Calculated properties

Calculations on CaPtGeH (P4/nmm) with BEEF-vdW yield a V/N of 17.2 Å³/atom. With PET-OMAD-S (machine-learned potential), we obtain for CsBeCl3 (Cmc21) a V/N of 29.0 Å³/atom. Calculations on Zn5SSe4 (R3m) with r2SCAN yield a V/N of 22.1 Å³/atom. With LDA, we obtain for L21 YPd2In a V/N of 18.2 Å³/atom. Calculations on Ag2MnSnSe4 (I-42m) with HSE06 yield a V/N of 27.5 Å³/atom. With PBEsol, we obtain for Sr2Ca2Bi2S (I4/mmm) a V/N of 33.0 Å³/atom. With MACE-MPA-0 (machine-learned potential), we obtain for Rb2SrMgBi2 (P-4m2) a V/N of 41.5 Å³/atom. With PBEsol, we obtain for Ti6Au4InPb (I4/mmm) a V/N of 17.3 Å³/atom. With r2SCAN+rVV10, we obtain for Sb2S3 (P-3m1) a V/N of 24.6 Å³/atom. Experiment gives Sb2S3 (Pnma) a volume of 24.38 Å³/atom (293 K, diffraction). With PBEsol, we obtain for Ga2BAs3 (P3m1) a V/N of 19.5 Å³/atom. With PBEsol, we obtain for ScGe2SbSe5 (Cm) a V/N of 24.1 Å³/atom. Calculations on CsKPdCl4 (Pmmm) with TM yield a V/N of 31.9 Å³/atom. With PBEsol, we obtain for ScCdNi4 (F-43m) a V/N of 13.0 Å³/atom. With PBEsol, we obtain for FeCuB2 (Imm2) a V/N of 8.9 Å³/atom. Calculations on MgSbS2Cl (C2/m) with HSE06 yield a V/N of 23.1 Å³/atom. With SevenNet-0+D3(BJ) (machine-learned potential), we obtain for BaNiF6 (R-3m) (-1% uniaxial strain along [1-100]) a V/N of 13.8 Å³/atom. With CHGNet 0.3.0+D3(BJ) (machine-learned potential), we obtain for Mg3Mn3Se4Te2 (P3m1) (+1% biaxial strain in the (0001) plane) (remark: not the ground state) a V/N of 27.1 Å³/atom. Calculations on HfSnO4 (Cmmm) (at 6 GPa) with r2SCAN yield a V/N of 12.0 Å³/atom. Calculations on Au4Si (I-42m) (-1.5% uniaxial strain along [110]) with HSE06 yield a V/N of 18.0 Å³/atom. With r2SCAN, we obtain for MgCd2ZnSe4 (Pm) a V/N of 26.6 Å³/atom. With r2SCAN, we obtain for rock-salt LaO (Fm-3m) (+3% biaxial strain in the (001) plane) a V/N of 17.8 Å³/atom. With LDA, we obtain for Ga2BiSbO8 (Immm) a V/N of 11.1 Å³/atom. Calculations on Cu2TeBr6 (R-3) (+2.4% uniaxial strain along [1-100]) with optPBE-vdW yield a V/N of 30.2 Å³/atom. Calculations on W2PtPd3 (Pmm2) with PBEsol yield a V/N of 14.7 Å³/atom. With WC, we obtain for Ba3SnO (Imma) a V/N of 31.5 Å³/atom. Measurements on Ba3SnO (Pm-3m) find a volume of 32.34 Å³/atom (diffraction). Calculations on PbSe2 (I4/mcm) (+1.5% uniaxial strain along [100]) with optPBE-vdW yield a V/N of 28.3 Å³/atom. Calculations on In3Al2GaSb6 (P31m) with HSE06 yield a V/N of 32.0 Å³/atom. With SevenNet-l3i5 (machine-learned potential), we obtain for SrMgAgSn2 (I-4m2) (+3% uniaxial strain along [001]) a V/N of 27.4 Å³/atom. With LDA, we obtain for Ag3In (I4/mmm) a V/N of 17.0 Å³/atom. In experiments on Ag3In (Pm-3m), the volume is 17.79 Å³/atom (diffraction). With r2SCAN, we obtain for In2CuGa3O6 (C2/m) a V/N of 12.1 Å³/atom. Calculations on Ga5P3Se3 (Pmm2) with PBEsol yield a V/N of 22.0 Å³/atom. Calculations on HfW3S6Te2 (P3m1) with rVV10 yield a V/N of 21.3 Å³/atom.